DFT (PBEsol) gives MgCdO2 [P4/mmm] a shear modulus (VRH average) of 70.46 GPa, a modulus of elasticity (Hill average) of 182.8 GPa, a highest Gamma-point phonon wavenumber of the calculated cell of 495.2 1/cm, an E_mix (ref. CdO and MgO, both Fm-3m) of 137.6 meV per atom, a ν_VRH of 0.298 and a polycrystalline longitudinal sound velocity of 6.361 km/s.
DFT (PBEsol) gives Hg2TeS [P-4m2] a shear modulus (VRH average) of 11.73 GPa, a modulus of elasticity (Hill average) of 32.61 GPa, a highest Gamma-point phonon wavenumber of the calculated cell of 236.0 1/cm, an E_mix (ref. HgTe and HgS, both F-43m) of 31.09 meV per atom, a ν_VRH of 0.390 and a polycrystalline longitudinal sound velocity of 2.886 km/s.
DFT (PBE) gives Rb4Br3F [Pm-3m] a shear modulus (VRH average) of 7.08 GPa, a modulus of elasticity (Hill average) of 17.98 GPa, a ν_VRH of 0.271, a polycrystalline longitudinal sound velocity of 2.678 km/s, a polycrystalline shear wave velocity of 1.501 km/s and a Debye temperature from elastic wave velocities of 145.8 K.
PET-OMAD-S (machine-learned potential) gives B1 TaC (under 6 GPa) a shear modulus (VRH average) of 162.4 GPa, a modulus of elasticity (Hill average) of 418.9 GPa, a c11 of 717.9 GPa, a c12 of 137.8 GPa, a c44 of 107.9 GPa and a ν_VRH of 0.289. Experimentally, TaC (B1, Fm-3m) at ambient pressure has a shear modulus of 220 GPa (300 K), a C11 of 550 GPa (single crystal, neutron data), a C12 of 150 GPa (single crystal, neutron data) and a C44 of 153 GPa (single crystal, ultrasonics). Experimentally, TaC (Fm-3m) at ambient pressure has a Young's modulus of 560 GPa. Experimentally, TaC (face centered cubic, Fm-3m) at ambient pressure has a Poisson's ratio of 0.24.
DFT (PBEsol) predicts that wurtzite BP has a shear modulus (VRH average) of 163.7 GPa, a modulus of elasticity (Hill average) of 371.8 GPa, a c11 of 412.7 GPa, a c12 of 63.33 GPa and a c13 of 28.20 GPa. When BP (F-43m) is measured, the shear modulus is 136 GPa and the Young's modulus is 362 GPa (polycrystal, nanoindentation).
PET-OMAD-S (machine-learned potential) predicts that PbF2 [Fm-3m] has a shear modulus (VRH average) of 19.09 GPa, a modulus of elasticity (Hill average) of 52.33 GPa, a c11 of 95.65 GPa, a c12 of 53.61 GPa, a c44 of 17.90 GPa and a ν_VRH of 0.371. In the lab, PbF2 (Fm-3m) shows a shear modulus of 22.7 GPa (β), a Young's modulus of 60.6 GPa (β), a C11 of 88.8 GPa (fluorite, single crystal), a C12 of 47.2 GPa (fluorite, single crystal), a C44 of 24.54 GPa (cubic, single crystal, 300 K) and a Poisson's ratio of 0.333 (fluorite, 300 K, Hill average of single-crystal elastic constants, ultrasonic pulse).
DFT-LDA gives rock-salt CsBr [Fm-3m] a shear modulus (VRH average) of 6.49 GPa, a modulus of elasticity (Hill average) of 17.25 GPa, a c11 of 41.56 GPa, a c12 of 4.36 GPa and a c44 of 2.61 GPa. Experiment gives CsBr (CsCl structure, Pm-3m) a shear modulus of 8.84 GPa (293 K, Hill average of single-crystal constants, ultrasonic pulse). Experiment gives CsBr (Pm-3m) a Young's modulus of 22.2 GPa (polycrystal, 300 K, Hill average computed from single-crystal elastic constants).
PET-OMAD-S (machine-learned potential) gives Al2SbP [R-3m] a shear modulus (VRH average) of 34.90 GPa, a modulus of elasticity (Hill average) of 91.36 GPa, a c11 of 129.2 GPa, a c12 of 54.62 GPa, a c13 of 57.64 GPa and a c33 of 119.9 GPa.
DFT (PBEsol) gives β-HgS a shear modulus (VRH average) of 15.88 GPa, a modulus of elasticity (Hill average) of 43.79 GPa, a c11 of 71.16 GPa, a c12 of 54.71 GPa, a c44 of 24.62 GPa and a ν_VRH of 0.379. Measurements on it find a C11 of 81.3 GPa (β, 300 K), a C12 of 62.2 GPa (cubic) and a C44 of 26.4 GPa (β, 300 K).
PET-OMAD-S (machine-learned potential) predicts that thortveitite-type In2Si2O7 has a shear modulus (VRH average) of 61.22 GPa, a modulus of elasticity (Hill average) of 162.6 GPa, a ν_VRH of 0.328, a polycrystalline longitudinal sound velocity of 6.931 km/s, a polycrystalline shear wave velocity of 3.505 km/s and a Debye temperature from elastic wave velocities of 510.2 K.
PET-OMAD-S (machine-learned potential) predicts that NaInSe2 [R-3m] has a shear modulus (VRH average) of 22.99 GPa, a modulus of elasticity (Hill average) of 58.03 GPa, a c11 of 81.35 GPa, a c12 of 30.30 GPa, a c13 of 23.66 GPa and a c33 of 55.81 GPa.
DFT (PBEsol) predicts that ScInGaN3 [P3m1] (+1.5% isotropic strain within the (0001) plane) has a shear modulus (VRH average) of 92.03 GPa, a modulus of elasticity (Hill average) of 236.6 GPa, a c11 of 336.8 GPa, a c12 of 124.6 GPa and a c13 of 90.99 GPa.
DFT (PBEsol) predicts that Na7LiSe4 [P-43m] has a shear modulus (VRH average) of 14.89 GPa, a modulus of elasticity (Hill average) of 37.63 GPa, a highest Gamma-point phonon wavenumber of the calculated cell of 264.6 1/cm, an E_mix (ref. Li2Se and Na2Se, both Fm-3m) of 18.37 meV per atom, a ν_VRH of 0.264 and a polycrystalline longitudinal sound velocity of 4.157 km/s.
PET-OMAD-S (machine-learned potential) gives zinc-blende ZnS [F-43m] (at 5 GPa) a shear modulus (VRH average) of 32.25 GPa, a modulus of elasticity (Hill average) of 87.20 GPa, a c11 of 122.7 GPa, a c12 of 85.77 GPa, a c44 of 46.88 GPa and a ν_VRH of 0.352. When ZnS (F-43m) is measured, the Young's modulus is 74 GPa (polycrystal, CVD, treated at high temperature and pressure). When ZnS (F-43m) at ambient pressure is measured, the Poisson's ratio is 0.318 (isotropic average of measured elastic constants). When ZnS (cubic, F-43m) at ambient pressure is measured, the shear modulus is 33 GPa (polycrystal, 293 K), the C11 is 107 GPa and the C44 is 45.1 GPa (single crystal, 302 K). When ZnS (sphalerite, F-43m) at ambient pressure is measured, the C12 is 64.6 GPa (single crystal, 298 K).
PET-OMAD-S (machine-learned potential) predicts that TaNbMoP3 [P-6] has a shear modulus (VRH average) of 110.4 GPa, a modulus of elasticity (Hill average) of 278.9 GPa, a c11 of 269.4 GPa, a c12 of 121.3 GPa, a c13 of 158.7 GPa and a c33 of 398.7 GPa.
DFT (PBEsol) gives Ga3AlAs4 [P-4m2] a shear modulus (VRH average) of 42.24 GPa, a modulus of elasticity (Hill average) of 105.6 GPa, a ν_VRH of 0.250, a Vickers hardness (empirical model) of 6.379 GPa and a polycrystalline longitudinal sound velocity of 5.091 km/s.